{"formula": "NaGeN", "sg": "P63mc", "xc": "hybrid DFT (HSE06)", "calculated minimum direct energy gap [eV]": 2.774}
{"formula": "Zr2Au", "sg": "I4/mmm", "case": "platinum replacing gold, 1 in 9", "xc": "DFT-PBE", "a-axis lattice constant [Å]": 3.308, "c [Å]": 11.60, "avg. dopant–NN distance (12 neighbors) [Å]": 3.087, "relative change in volume per atom [%]": -0.599}
{"formula": "Zr3Ga2", "sg": "P4/mbm", "expt.": "volume 19.94 Å³/atom (diffraction)", "xc": "MACE-MPA-0 (machine-learned potential)", "mean atomic volume [Å³ per atom]": 20}
{"formula": "Al2GaP2As(11-20) surface", "sg": "P3m1", "case": "7.9 Å film", "xc": "DFT (r2SCAN)", "EA [eV]": 4.2}
{"formula": "MgZnSe2", "case": "film with its surfaces parallel to the (11-20) planes, about 10 Å thick, with Te for the outermost Se", "xc": "DFT-PBEsol", "mean nearest-neighbour distance [Å]": 2.494, "thickness between the outermost atoms [Å]": 9.315, "distance from a substituted site to the nearest host atom in the film [Å]": 2.552}
{"formula": "GaTe", "case": "sheet", "xc": "optB88-vdW", "EA [eV]": 3.7}
{"formula": "IrNiGe2", "sg": "Pmn21", "xc": "MACE-MPA-0 (machine-learned potential)", "mean atomic volume [Å³ per atom]": 15}
{"formula": "Mo2S2SeTe", "sg": "P3m1", "case": "neutral molybdenum self-interstitial, 24-atom cell, from the pure elements", "xc": "rev-vdW-DF2", "remark": "doubtful: the cells may differ in a second way, such as a distortion that only some of them made, so their differences needn't come from the stated change", "formation enthalpy [eV]": 3.5}
{"formula": "Ca3Cu2O4Cl2", "sg": "I4/mmm", "case": "neutral oxygen vacancy, 44-atom cell, from the pure elements", "xc": "r²SCAN+D4", "remark": "doubtful: it includes the strain energy of another functional's geometry", "formation enthalpy [eV]": 3.1}
{"formula": "Pd2Si", "sg": "P-62m", "expt.": "volume 13.94 Å³/atom (diffraction)", "xc": "DFT-PBEsol", "mean atomic volume [Å³ per atom]": 14}
{"formula": "CoAgAl4(11-20) surface", "sg": "R-3m", "case": "6.2 Å film", "xc": "DFT (r2SCAN)", "DOS within ~0.2 eV of E_F [states/eV per atom]": 0.563}
{"formula": "bcc Fe", "sg": "Im-3m", "expt.": "saturation moment per atom 2.219 μB (0 K)", "xc": "PW91", "net magnetic moment μ [μ_B/atom]": 2.3}
{"formula": "Hf2ZrW3N6", "sg": "P-6", "xc": "DFT-PBEsol", "ρ [g cm⁻³]": 13.04, "mean nearest-neighbour distance [Å]": 2.058, "a-axis lattice constant [Å]": 5.230, "c [Å]": 5.824, "average distance between Hf and its 6 nearest neighbours [Å]": 2.198, "average distance between Zr and its 6 nearest neighbours [Å]": 2.205}
{"formula": "Al4HfZrC5", "sg": "R3m", "case": "neutral C vacancy (site 4 of 5), 33-atom cell, from the pure elements", "xc": "PET-OMAD-S (machine-learned potential)", "formation enthalpy [eV]": 0.3}
{"formula": "Cd3Zn2S5", "sg": "Cm", "case": "neutral zinc vacancy (site 2 of 2), 30-atom cell", "xc": "DFT-PBE", "mean outward relaxation of the nearest neighbours around the defect [Å]": 0.028, "displacement d_max of the most displaced host atom [Å]": 0.119}
{"formula": "Ge7Si", "sg": "P3m1", "case": "phosphorus replacing silicon, 1 in 4", "xc": "HSEsol", "calculated E_LUMO − E_HOMO [eV]": 0.000}
{"formula": "Ta2O5", "sg": "Cmmm", "case": "(010) surface, 19.7 Å film", "xc": "DFT-PBE", "E_vac − E_VBM [eV]": 5.6}
{"formula": "Sb2S3", "sg": "C2/m", "case": "atomically thin sheet, 1 layer", "xc": "DFT-PBE", "EA [eV]": 4.6}
{"formula": "GeSb2Te4", "sg": "R3m", "case": "atomically thin sheet, 1 layer", "xc": "DFT (r2SCAN)", "remark": "doubtful: it includes the strain energy of another functional's geometry", "ΔE_f [eV atom⁻¹]": -0.1}
{"formula": "TiPtSe2Te2", "sg": "Pm", "xc": "r²SCAN+D3(BJ)", "ΔE_f [eV atom⁻¹]": -0.7}
{"formula": "SnSi4C5", "sg": "P3m1", "xc": "DFT-PBE", "Voigt–Reuss–Hill shear modulus [GPa]": 150.1, "E_Hill [GPa]": 355.6, "elastic stiffness constant C11 [GPa]": 411.1, "elastic stiffness constant C12 [GPa]": 88.68}
{"formula": "Mo2SSe3", "sg": "P3m1", "case": "neutral selenium vacancy (site 3 of 3), 24-atom cell", "xc": "PBE+D3(BJ)", "mean outward relaxation of the nearest neighbours around the defect [Å]": -0.032, "displacement d_max of the most displaced host atom [Å]": 0.044}
{"formula": "VMoN2", "sg": "P63/mmc", "xc": "DFT (r2SCAN)", "DOS within ~0.4 eV of E_F [states/eV per atom]": 0.283}
{"formula": "Mg2CdO3", "sg": "Immm", "case": "(010) surface, 4.5 Å film", "xc": "DFT-PBE", "surface formation energy [J m-2]": 0.6}
{"formula": "Sc3PO7", "sg": "R3m", "case": "fluorine replacing oxygen (4-fold site), 3.57% F", "xc": "DFT-PBE", "remark": "doubtful", "net spin magnetic moment per cell [μB]": 0.000, "max. atomic spin moment m_s [μB]": 0.000}
{"formula": "Sr3As4(010) surface", "sg": "Fdd2", "case": "8.9 Å film", "xc": "SCAN", "EA [eV]": 2.5}
{"formula": "YNbO4", "sg": "P2/c", "case": "(001) surface, 5.3 Å film", "xc": "DFT-PBEsol", "EA [eV]": 3.1}
{"formula": "monoclinic In2Ge2O7(110) surface", "case": "16.0 Å film", "expt.": "bulk In2Ge2O7 (C2/m): band gap 4.43 eV", "xc": "HSE06@PBE", "calculated minimum direct energy gap [eV]": 3.361}
{"formula": "SnSiO4(100) surface", "sg": "P-421m", "case": "6.7 Å film", "xc": "HSE06@PBE", "EA [eV]": 5.4}
{"formula": "Ti2GeSi3", "sg": "C2", "xc": "DFT (LDA)", "DOS within ~0.4 eV of E_F [states/eV per atom]": 0.360}
{"formula": "Cs2IrCl6", "sg": "Fm-3m", "case": "(111) surface, 5.8 Å film", "xc": "DFT-PBE", "net magnetic moment μ [μ_B/atom]": 0.1}
{"formula": "BiSb5Se3Te6", "sg": "Cm", "case": "atomically thin sheet, 1 layer", "xc": "PBEsol+D3", "remark": "doubtful: it includes the strain energy of another functional's geometry", "ΔE_f [eV atom⁻¹]": -0.1}